Computed values

| Crystal | Space group | System | Method | Remark | Result | experiment |
|---|---|---|---|---|---|---|
| NbZrN$_{2}$ | No. 164 | - | DFT (PBE) | doubtful: it includes the strain energy of another functional's geometry | formation energy per atom -1.4 eV/atom | - |
| Sn$_{3}$TiS$_{3}$Se$_{5}$ | No. 156 | (0001) in-plane biaxial strain of -0.5% | PBE+D3(BJ) | - | a-axis length 3.688 Å; lattice constant c 23.68 Å; mass per unit volume 5.329 g/cm³; mean distance to the closest neighbouring atom 2.612 Å; smallest first-neighbour distance of tin 2.592 Å; maximum first-shell Sn–neighbour separation r$_{max}$ 2.689 Å | - |
| Sn$_{4}$Cu$_{3}$Pt | No. 10 | - | DFT-LDA | - | V/N 18 Å^3/atom | - |
| Cr$_{4}$FeMnS$_{8}$ | No. 216 | under uniaxial strain of -2% in the [110] direction | SevenNet-0 (machine-learned potential) | not the ground state | total energy per atom referenced to zero strain 1.446 meV atom⁻¹; applied uniaxial stress (σ > 0 for tension) -1.278 GPa | - |
| rhombohedral antimony triiodide | No. 148 | - | PBE+D3(BJ) | - | total (electronic + ionic) dielectric constant 16 | static permittivity = 9.1 (at 375 MHz) |
| MnHgSi | No. 216 | lattice parameters set to AuMnSi values | DFT (PBEsol) | - | DOS near E$_{F}$ (about ±0.2 eV) 0.519 states/eV per atom; Fermi velocity averaged over the Fermi surface 5.210 10⁵ m/s; spin polarization near E$_{F}$ -44.15 %; maximum site-projected spin moment 3.749 μ_B | - |
| SnTaTe$_{4}$ | - | two-dimensional structure | DFT (r2SCAN) | - | formation energy per atom -0.2 eV/atom | - |
| Sn$_{3}$Al$_{3}$Zr$_{10}$ | No. 189 | - | SevenNet-0 (machine-learned potential) | - | B$_{0}$ 96 GPa | - |
| Al$_{3}$B$_{5}$Sb$_{8}$ | No. 156 | - | DFT (r2SCAN) | - | DOS near E$_{F}$ (about ±0.4 eV) 0.345 states/eV per atom | - |
| CoTiSi | No. 189 | (0001) in-plane biaxial strain of -0.5% | DFT (r2SCAN) | - | DOS near E$_{F}$ (about ±0.2 eV) 0.624 states/eV per atom; total energy per atom referenced to zero strain 0.643 meV atom⁻¹; mean in-plane stress (negative in compression) -1.720 GPa | - |
| VHf$_{2}$C$_{3}$ | No. 11 | - | LDA (VWN) | doubtful: it includes the strain energy of another functional's geometry | ΔE vs. P2/m order -33.80 meV atom⁻¹ | - |
| TaTiC$_{2}$ | No. 123 | - | DFT (r2SCAN) | - | DOS near E$_{F}$ (about ±0.2 eV) 0.282 states/eV per atom; Fermi velocity averaged over the Fermi surface 7.268 10⁵ m/s | - |
| GaAlCu$_{2}$O$_{4}$ | No. 164 | - | DFT (PBEsol) | - | B$_{0}$ 174 GPa | - |
| FeI$_{3}$O$_{9}$ | No. 173 | - | DFT (r2SCAN) | - | maximum site-projected spin moment 4.140 μ_B | ordered moment = 4.08 μB (for Fe, 1.6 K, neutron powder diffraction) |
| Co$_{2}$CaGe$_{2}$ | No. 139 | - | DFT-LDA | - | V/N 15 Å^3/atom | - |
| zirconium(IV) sulfide | No. 225 | - | DFT (PBEsol) | - | mass per unit volume 4.351 g/cm³; mean distance to the closest neighbouring atom 2.680 Å; a-axis length 6.190 Å; average distance from the S site to its 4 nearest neighbors 2.680 Å | ZrS2 (hexagonal, P-3m1): density = 3.87 g/cm³ |
| Ge2SSe | R-3m | - | r²SCAN+rVV10 | - | B$_{0}$ 68 GPa | - |
| InGaO3 | R-3 | - | HSE06@PBE | - | calculated band gap 2.9 eV | InGaO3 (β-Ga2O3 type, C2/m): band gap = 3.3 eV (approximate) |
| Sc4InN5 | R-3m | - | PET-MAD-S 1.6 (machine-learned potential) | without LO-TO splitting | highest-frequency Γ mode without LO–TO splitting 668 cm-1 | - |
| mercury(II) fluoride | No. 225 | pressurized to 2.5 GPa | DFT (PBEsol) | - | V/N 14 Å^3/atom | HgF2 (Fm-3m) at ambient pressure: volume = 14.17 Å³/atom (diffraction) |
| Er2Fe3Sn5 | Ibam | - | DFT (PBE) | - | formation energy per atom -0.2 eV/atom | - |
| LiSbS$_{2}$ | No. 15 | - | DFT (PBEsol) | - | a-axis length 7.590 Å; lattice constant b 7.595 Å; lattice constant c 6.649 Å; mass per unit volume 4.066 g/cm³; mean distance to the closest neighbouring atom 2.625 Å; interaxial angle β in the conventional cell 124.7 deg | a = 8.021, b = 7.924, c = 6.699 Å (293 K, powder X-ray diffraction, on the paper's own axes) |
| NbInN$_{2}$Br$_{2}$ | - | two-dimensional structure | DFT (PBEsol) | - | mean distance to the closest neighbouring atom 2.262 Å; vertical height h between the lowest and highest atoms 5.928 Å; a-axis length 3.586 Å; lattice constant b 3.922 Å; average distance from the In site to its 4 nearest neighbors 2.275 Å | - |
| AlInBN$_{3}$ | No. 156 | - | hybrid DFT (HSE06) | - | calculated band gap 2.0 eV | - |
| CdPbSSe | No. 25 | lattice parameters set to HgCdSSe values | DFT (PBE) | - | calculated minimum direct band gap 1.145 eV | - |
| GaCo$_{3}$N | No. 221 | - | AM05 | - | V/N 10 Å^3/atom | - |
| Hf$_{2}$SrBaO$_{6}$ | No. 123 | (001) in-plane biaxial strain of +2% | DFT (PBE) | - | V/N 15 Å^3/atom | - |
| Sn$_{2}$SrCaSe$_{6}$ | No. 44 | - | DFT (PBEsol) | - | formation energy per atom -0.9 eV/atom | - |
| Pd8Ge3Si | Pmm2 | - | revTPSS | doubtful: it includes the strain energy of another functional's geometry | formation energy per atom -0.5 eV/atom | - |
| LiK$_{2}$As | No. 194 | - | PET-MAD-S 1.6 (machine-learned potential) | - | V/N 30 Å^3/atom | - |
| NaAsSeTe | No. 160 | lattice parameters set to NaSbSeTe values | DFT (PBEsol) | - | lowest q = 0 optical phonon frequency ν$_{opt}$ (minus sign if imaginary) 40.04 cm-1 | - |
| TiZr$_{2}$HfO$_{8}$ | No. 35 | - | DFT (PBE) | - | maximum first-shell Hf–neighbour separation r$_{max}$ 2.108 Å | - |